DFT results

| crystal | symmetry | case | functional | remark | result | measured |
|---|---|---|---|---|---|---|
| AuCo3O6 | C2/m, #12 | - | r2SCAN+U | - | mass density 6.32 g/cm3; formation energy with respect to competing phases 168 meV per atom | - |
| Au2CuO4 | Cmmm, #65 | - | r2SCAN | - | mean atomic volume 14.3 Å³/atom | - |
| Mg5Si6 | C2/m, #12 | ISPIN = 1 | r2SCAN | - | mean atomic volume 18.0 Å³/atom | - |
| LaTa5N4 | Pca21 | - | r2SCAN | - | mean atomic volume 14.6 Å³/atom | - |
| AlMgH5(10-2) | P2_1/c, #14 | - | r2SCAN | - | surface energy γ 0.44 J/m² | - |
| SnMg4O5 | C2, #5 | - | r2SCAN+rVV10 | - | mean atomic volume 11.2 Å³/atom | - |
| BiMoO4 | P21/c | - | r2SCAN+rVV10 | - | computed energy band gap 0.77 eV | - |
| YRuB2O6 | R-3, #148 | - | r2SCAN | - | E_f -2.52 eV atom⁻¹ | - |
| FeInHf2O6 | P21/c | - | r2SCAN+U | the magnetic order is undecided | net magnetization 0.40 Bohr magnetons per atom | - |
| Fe5Mn2 | P-1, #2 | - | r2SCAN | - | highest magnetic moment on any atom 3.58 μ_B; magnetization 1.73 T; magnitude of the spin polarization at the Fermi level 28 %; energy of the lowest non-ferromagnetic order relative to the ferromagnetic state -11 meV per magnetic atom | - |
| MoNbBa2O6 | I4_1/amd, #141 | - | r2SCAN | - | mass density 6.79 g/cm3; formation energy with respect to competing phases 11 meV per atom; atomization energy per atom 6.24 eV atom⁻¹ | - |
| Fe4Ge3O12 | P1, #1 | - | r2SCAN+U | - | net magnetisation per magnetic atom with non-collinear spins allowed 0.00 μ_B | - |
| barium vanadium sulfide (BaVS3) | Cmcm, #63 | - | r2SCAN+U+rVV10 | - | mean atomic volume 23.8 Å³/atom | volume 21.73 Å³/atom (diffraction) |
| MoBiSbSe5 | P-1, #2 | - | r2SCAN+rVV10 | - | mass density 6.64 g/cm3; formation energy with respect to competing phases 44 meV per atom; atomization energy per atom 3.57 eV atom⁻¹ | - |
| Mo9Ge | P2_1/m, #11 | - | PBEsol | - | mean atomic volume 15.2 Å³/atom | - |
| RbAgNO3F(010) | Pnn2, #34 | - | r2SCAN | - | surface energy γ 0.17 J/m² | - |
| cinnabar-type HgSe | P3221 | - | r2SCAN+rVV10 | - | net magnetization 0.00 Bohr magnetons per atom | - |
| Cd2Zn5FeSnS9 | Cm | - | r2SCAN | - | mean atomic volume 21.4 Å³/atom | - |
| TaTiB4 | Immm, #71 | - | r2SCAN | - | bulk modulus B_0 291 GPa | - |
| ZnHf2O5 | Cmc21 | - | r2SCAN | - | mass density 9.44 g/cm3; formation energy with respect to competing phases 151 meV per atom; atomization energy per atom 6.66 eV atom⁻¹ | - |
| VB2O4 | P21/c | - | r2SCAN+DMFT at 600 K, paramagnetic | - | largest unscreened (instantaneous) local moment along one axis within DMFT 3.02 μ_B; largest screened local moment along one axis from paramagnetic DMFT 2.97 μ_B; paramagnetic DFT+DMFT gap 4.3 eV | - |
| AgAlTi2O6 | Pnma | - | r2SCAN | - | mean atomic volume 10.6 Å³/atom | - |
| Be2MgH6 | C2/c, #15 | - | r2SCAN | - | shear modulus μ 25 GPa; Young's modulus 59 GPa | - |
| Ir2B | P63/mmc | - | r2SCAN | - | net magnetization 0.00 Bohr magnetons per atom | - |